Computed values

formula  symmetry  case  functional  atomic volume [Å3/atom]  experiment
NiCo2HfSi5  P3m1  -  PBEsol  13.7  -
Co3Pu  R-3m  -  SevenNet-l3i5 (machine-learned potential)  13.1  -
Mg3Cd2Zn3O8  Cm  at 12 GPa  PET-OMat-S (machine-learned potential)  12.3  -
LaTaN2O  Fmmm  +3% uniaxial strain along [100]  SevenNet-l3i5 (machine-learned potential)  13.5  -
Cu2PbGeO4  I222  -  PBEsol  12.9  -
TlGaAl3O8  Cm  -  MACE-MPA-0 (machine-learned potential)  10.8  -
Ni3Pt4Pd  I4/mmm  -  EAM (force field)  13.2  -
ScBiSn2Se2S3  Cm  +1.2% biaxial strain in the (001) plane  PBEsol  25.9  -
NbPt3  I4/mmm  -  CHGNet 0.3.0 (machine-learned potential)  16.0  NbPt3 (P21/m): volume = 15.35 Å³/atom (diffraction)
WTi2C2  P4/mbm  -  HSE12s  10.4  -
CaSrBa2Te4  P2/m  -  r2SCAN  39.5  -
In2SrBa  R3m  -  LDA  35.0  -
Ag8Pb  I4/mmm  -  GFN1-xTB (tight binding)  19.3  -
HgZnMg4As4  P3m1  -4.5% uniaxial strain along [0001]  r2SCAN  20.3  -
TiWRu2Si4  P2/m  -  PET-OMat-S (machine-learned potential)  14.3  -
Fe2K6O5  Cm  -  HSE06  20.4  -
CuCo3  Pmmn  -  EAM (force field)  11.3  -
γ-Ta2Ba4O9  P63/m  at 8 GPa  MACE-MPA-0+D3(BJ) (machine-learned potential)  16.5  Ta2Ba4O9 (P63/m) at ambient pressure: volume = 17.83 Å³/atom (diffraction)
Hg2Mg2SeTe3  P3m1  -  r2SCAN-L  33.3  -
Fe2AgSbTe4  Aem2  -1.2% biaxial strain in the (001) plane  SevenNet-0 (machine-learned potential)  31.2  -
SrAuAl2Ge  I4mm  -  r2SCAN  20.9  -
CeLi2N2  P-3m1  -  TM  11.9  -
SnPbPt2  Fdd2  -  MACE-MPA-0 (machine-learned potential)  21.9  -
AlGaAu2Y  P4/nmm  +0.8% biaxial strain in the (001) plane  PET-MAD-S 1.6 (machine-learned potential)  19.6  -